Computed values

Formula & Symmetry & System & Method & Remark & Conduction band minimum below the vacuum level [eV] & measured \\
\hline
orthorhombic Br$_4$TlY(010) surface & Cmmm, no. 65 & 20.9 Å film & HSE06@PBE & - & 2.99 & - \\
beta-Ge3N4 & P63/m & (0001) surface, 6.2 Å film & GGA-PBEsol & - & 5.03 & - \\
tetragonal scheelite BiO$_4$V(001) surface & - & 8.7 Å film & GGA-PBEsol & - & 5.18 & - \\
trigonal ordered Ga$_{0.75}$Al$_{0.25}$N(11$\bar{2}$0) surface & P3m1, no. 156 & 7.9 Å film & rev-vdW-DF2 & - & 4.11 & - \\
InGaN2 & Cm & (010) surface, 15.1 Å film & HSE06@PBE & - & 4.47 & - \\
orthorhombic O$_2$Ti(010) surface & Pnma, no. 62 & 3.8 Å film & GGA-PBE & - & 4.23 & O2Ti (phase not stated): electron affinity 4.2 eV (approximate, solar cell photoanode) \\
monoclinic ordered W$_{0.5}$Mo$_{0.5}$O$_3$ & Pm, no. 6 & nanosheet, 2 layers & LDA & doubtful & 8.41 & - \\
cubic Ag$_2$O(111) surface & - & 8.1 Å film & LDA & - & 5.00 & - \\
wolframite-type ScTaO4 & P2/c & (001) surface, 5.2 Å film & GGA-PBE & - & 3.86 & - \\
InP & - & (110) film, about 10 Å thick, with Sb for the outermost P & r2SCAN+rVV10 & - & 3.98 & - \\
Hg5STe4 & Imm2 & (100) surface, 6.8 Å film & GGA-PBEsol & - & 4.24 & - \\
rhombohedral BiSbSnTe$_4$ & R3m, no. 160 & nanosheet, 2 layers & rVV10 & doubtful & 4.64 & - \\
monoclinic AlBGaInSb$_4$(010) surface & Cm, no. 8 & 6.4 Å film & GGA-PBE & - & 4.76 & - \\
orthorhombic ordered SnS$_{0.5}$Se$_{0.5}$ & Pmc2$_1$, no. 26 & nanosheet, 1 layer & PBE0@PBE & - & 2.76 & - \\
rhombohedral InSe & R3m, no. 160 & nanosheet, 2 layers & HSE06@PBE & - & 4.32 & InSe (layered, R3m): electron affinity 4.45 eV (few layers) \\
trigonal As$_2$CdSrZn(11$\bar{2}$0) surface & P3m1, no. 156 & 6.5 Å film & GGA-PBEsol & - & 3.55 & - \\
MgSnAs2 & - & (11-20) film, about 9 Å thick (on the ordered crystal's own axes), with Bi for the outermost As & HSE & - & 4.28 & - \\
Si & Ia-3 & (110) surface, 4.7 Å film, hydrogen-capped & rSCAN & - & 2.91 & - \\
trigonal O$_2$Sn(0001) surface & P3$_1$21, no. 152 & 10.4 Å film & RPBE & - & 5.11 & O2Sn (P42/mnm): electron affinity 4.45 eV \\
alpha-Sn(111) surface & - & 11.3 Å film, hydrogen-capped & GGA-PBEsol & - & 4.50 & - \\
In2O3 & C2/m & (110) surface, 6.4 Å film & LAK & - & 5.20 & In2O3 (Ia-3): electron affinity 4.5 eV \\
orthorhombic O$_6$Pb$_2$TiZr(010) surface & Amm2, no. 38 & 12.0 Å film & HSEsol & - & 2.81 & - \\
P & - & nanosheet & WC & - & 4.14 & - \\
monoclinic ordered Sc$_{0.75}$Al$_{0.25}$N(010) surface & C2/m, no. 12 & 6.2 Å film & HSEsol & - & 1.94 & - \\